compound  symmetry  system  experiment  method  remark  result
tetragonal Al5P2AsSb2  I-4m2, No. 119  -  -  PBEsol  -  formation energy from the elements -0.3 eV atom⁻¹
PdPtSn2S8  P-1  -  -  r²SCAN+D3(BJ)  without LO-TO splitting  highest phonon wavenumber at q = 0 (without LO–TO splitting) 344 cm^-1
rhombohedral SnSi4Ge5  R3m, No. 160  -  -  HSE06  -  theoretical min. direct gap 0.483 eV
BaTa2As2O11  R-3m  -  -  r²SCAN+D3(BJ)  -  formation energy from the elements -2.4 eV atom⁻¹
rhombohedral MgHg3S3Se  R3m, No. 160  -  -  PBEsol  -  formation energy from the elements -0.5 eV atom⁻¹
LaIr2B2C  I4/mmm  -  -  r²SCAN  -  formation energy from the elements -0.7 eV atom⁻¹
Nowotny–Juza LiMgAs  -  -  -  MS1  -  atomic volume 20 A^3/atom
Ga2TeSe  R3m  -  -  optB88-vdW  -  compression modulus 33 GPa
tetragonal TiMoRu3Ir3  P4mm, No. 99  -  -  PBEsol  -  softest optical mode frequency at q = 0 (negative if unstable) 116.5 cm^-1; phonon resistivity ρ_ph perpendicular to c at T = 300 K 15.24 μΩ-cm; phonon-limited resistivity along the c axis at 300 K 24.47 μΩ-cm; electron-phonon coupling strength λ 0.509; electron MFP at 300 K 5.670 nm
orthorhombic Ba3CaSe4  Cmmm, No. 65  -  -  GW (G0W0 from HSE06)  -  theoretical VBM–CBM gap 3.3 eV
trigonal Sc2InGaO6  P-3m1, No. 164  at 3 GPa  -  HSE06  -  theoretical VBM–CBM gap 3.9 eV
Cu2InBTe2Se2  P1  -  -  HSE06  -  unit-cell parameter a 5.752 Å; lattice constant b 5.764 Å; cell parameter along the c axis 6.886 Å; mass per unit volume 5.927 g/cm³; average nearest-neighbor distance ⟨d_NN⟩ 2.299 Å
tetragonal Cs2O8IBr  I-4m2, No. 119  -  -  SG4  doubtful: the cell and its end members may not have kept one structure  energy of mixing ΔE_mix (reference states: CsO4Br and CsO4I, both in space group I41/amd) 0.915 meV per atom
monoclinic RbSiH2  C2, No. 5  -  -  HSE03  -  theoretical min. direct gap 2.825 eV
Bi2O2S  Fmmm  -  -  r²SCAN  -  highest Γ-point phonon frequency of the simulation cell 507.1 cm^-1
rhombohedral strontium hexafluorosilicate (SrSiF6)  R-3, No. 148  -  -  r²SCAN  -  atomic volume 17 A^3/atom
MgSnO3  P21/m  -3% biaxial strain in the (001) plane  -  MACE-MPA-0+D3(BJ) (machine-learned potential)  -  softest optical mode frequency at q = 0 (negative if unstable) 85.57 cm^-1
tetragonal Ag5Al  P4/mmm, No. 123  -  -  EAM (force field)  -  softest optical mode frequency at q = 0 (negative if unstable) 51.52 cm^-1
tetragonal Zr4Ti4SiGe3  I4mm, No. 107  -  -  r²SCAN+D3(BJ)  -  mean density of states in a window of roughly ±0.4 eV centred on E_F 0.762 states/eV per atom; energy of mixing ΔE_mix (reference states: ZrTiSi and ZrTiGe, both in space group P4/nmm) -0.093 meV per atom
cubic BaSr3O4  Pm-3m, No. 221  -  -  HSE06  -  theoretical min. direct gap 3.915 eV
monoclinic SiGeO4  Cc, No. 9  +1.6% biaxial strain in the (001) plane, other dimensions held  -  r²SCAN  -  static dielectric constant κ 4
Ti3Al5  Cmmm  -  -  PBEsol  -  electron-phonon coupling strength λ 0.267; electron MFP at 300 K 6.394 nm
monoclinic Cd2SnHgS2Te2  Cm, No. 8  -  -  r²SCAN  -  mean density of states in a window of roughly ±0.4 eV centred on E_F 0.095 states/eV per atom
orthorhombic LiO2Cl  Cmcm, No. 63  at 2 GPa  LiO2Cl (P42/ncm) at ambient pressure: volume = 14.35 Å³/atom (293 K, diffraction)  HSE06+D3  -  atomic volume 13 A^3/atom